Calculated properties

Calculations on the (110) surface of zinc-blende GaSb in F-43m (4.3 Å film) with HSE yield an electron affinity of 3.67 eV. As measured, it has an electron affinity of 4.06 eV (single crystal, (110) face, photoelectric threshold minus gap).
Calculations on monoclinic InNbO4 with B3LYP yield a computed widest gap near the Fermi level of 5.061 eV and a computed gap between filled and empty levels of 5.061 eV.
With GGA-PBE, we obtain for the tantalum molybdenum nitride TaMoN2 in P3m1 a lattice constant a of 2.901 Å and a lattice constant c of 11.56 Å.
With PBE+D3(BJ), we obtain for a neutral Pt vacancy defect in hafnium platinum selenide HfPt2Se6 in P-3m1 (supercell size: 36 atoms) a mean outward shift of the defect site's first shell of neighbours of -0.154 Å and a largest shift of a host atom of 0.718 Å.
With GGA-PBE, we obtain for Y-site Mg in yttrium bismuth aluminum oxide YBiAl2O6 in R32 (substitution level 1/4) a lattice constant a of 5.341 Å, a lattice constant c of 12.92 Å, a mean distance from the doped site to its 3 nearest neighbours of 2.108 Å and a change in volume per atom of -0.822 %.
With r²SCAN, we obtain for Si-site Ga in alpha-quartz SiO2 in P3_121 (substitution level 1/9) a lattice constant a of 5.025 Å, a lattice constant c of 5.452 Å, a mean distance from the doped site to its 4 nearest neighbours of 1.814 Å and a change in volume per atom of 3.373 %.
With GGA-PBE, we obtain for ordered Al0.5In0.5 in P4/mmm a density of 5.292 g/cm³, a mean distance to the nearest neighbour of 3.116 Å, a mean distance from In to its 12 nearest neighbours of 3.162 Å and a mean distance from Al to its 12 nearest neighbours of 3.162 Å.
With GGA-PBE, we obtain for the Ni-Ir compound NiIr3 in Pm-3m a bulk modulus of 301 GPa.
With SCAN, we obtain for the (010) surface of Ga3P2As in Imm2 (17.8 Å film) (remark: doubtful: it includes the strain energy of another functional's geometry) a surface energy of 0.90 J/m2.
Calculations on the Hf-Re compound HfRe2 in P6_3/mmc with optB88-vdW yield a density of states within about 0.4 eV of the Fermi level of 0.841 states/eV per atom.
Calculations on Ti2BC in P2_1/m with r2SCAN+rVV10 yield a density of states within about 0.2 eV of the Fermi level of 0.393 states/eV per atom.
With r²SCAN, we obtain for the magnesium zinc cadmium oxide Mg2Zn5CdO8 in P1 a hole mass (harmonic mean over directions) of 0.805 m_e and an energy of mixing from MgZn3O4 and MgCd3O4 in the Cmc21 structure of 13.12 meV/atom.
With GGA-PBE, we obtain for the (110) surface of SnSeS in Imma (film thickness 10.8 Å) a surface energy of 0.24 J/m2.
Calculations on the (010) surface of osmium selenide OsSe2 in Pnnm (film thickness 14.9 Å) with PW91 yield a work function of 4.95 eV.
With PET-MAD-S 1.6 (machine-learned potential), we obtain for Ge substituting for Al (next to 1 Cu and 6 Pt) in Pt3CuAl4 in R3 (1 in 16) a substitution energy of 1.89 eV.
With GGA-PBE, we obtain for VMo3Co4Si4 in P-43m a largest spin moment on one atom of 0.506 μB and an energy of mixing from VCoSi and MoCoSi in the F-43m structure of -1.652 meV/atom.
Calculations on neutral Mo on the W site in tungsten molybdenum silicide W2MoSi6 in C222 (pure-element reservoirs, 36-atom supercell) with MACE-MPA-0 (machine-learned potential) yield a formation energy of -0.55 eV.
Calculations on Nb2Cr2CN in P4mm with r²SCAN yield a formation energy of -0.57 eV/atom.
With PBE+U, we obtain for Fe2GaO4 in Fd-3m a volume of 10.8 Å³/atom.
Calculations on Te-site Br (site 3 of 3) in Mo4S4SeTe3 in P3m1 (substitution level 1/9) with LDA (remark: doubtful: it includes the strain energy of another functional's geometry) yield a substitution energy of -0.01 eV.
Calculations on a neutral Cr vacancy defect in CrCS in Pmn2_1 (pure-element reservoirs, 24-atom supercell) with MACE-MPA-0 (machine-learned potential) (remark: doubtful: it relaxed to a cell whose proportions differ from the given one's by over 8%) yield a formation energy of 2.51 eV.
Calculations on a film, in (111) orientation, of In (thickness ≈ 9 Å) with revPBE (remark: doubtful) yield a density of states within about 0.2 eV of the Fermi level of 0.379 states/eV per atom.
With GGA-PBE, we obtain for FeCoNi in Imm2 a volume of 11.2 Å³/atom.
With optB86b-vdW, we obtain for the (001) surface of rock-salt ZrN (film thickness 20.5 Å) (remark: doubtful: it includes the strain energy of another functional's geometry) a surface energy of 1.79 J/m2.
With GGA-PBE, we obtain for the (10-10) surface of Ti-Al compound TiAl in P-3m1 (film thickness 5.1 Å) a computed band gap of 0.00 eV. Experiment gives bulk TiAl (P4/mmm) a band gap of 0 eV (metallic, no gap).
Calculations on Ti-site Mo (site 2 of 2) in lithium titanium oxide LiTi2O4 in Imm2 (substitution level 1/10) with GGA-PBE yield a density of states within about 0.4 eV of the Fermi level of 0.207 states/eV per atom, a spin polarisation near the Fermi level of 0.92 %, a net spin moment of the cell of 1.116 μB and a largest spin moment on one atom of 0.929 μB.
Calculations on the (010) surface of RhMnS4 in P21/c (5.5 Å film) with GGA-PBEsol (remark: doubtful) yield a surface energy of 1.22 J/m2.
Calculations on the (100) surface of TaAsP in C2/m (12.0 Å film) with r²SCAN yield a surface energy of 1.67 J/m2.
With LDA, we obtain for the strontium lead niobium oxide SrPbNb2O6 in Fm-3m a density of states within about 0.4 eV of the Fermi level of 0.312 states/eV per atom.
With r²SCAN, we obtain for YRe2GeC in Cmcm a formation energy of -0.38 eV/atom.
Calculations on In2Ga4PSb3As2 in Pm with SevenNet-l3i5 (machine-learned potential) yield a longitudinal speed of sound in a polycrystal of 3.802 km/s, a transverse speed of sound in a polycrystal of 2.050 km/s and an elastic Debye temperature of 224.1 K.
With r²SCAN, we obtain for the (10-10) surface of cadmium sulfide CdS in P6_3/mmc (film thickness 6.6 Å) a surface energy of 0.54 J/m2.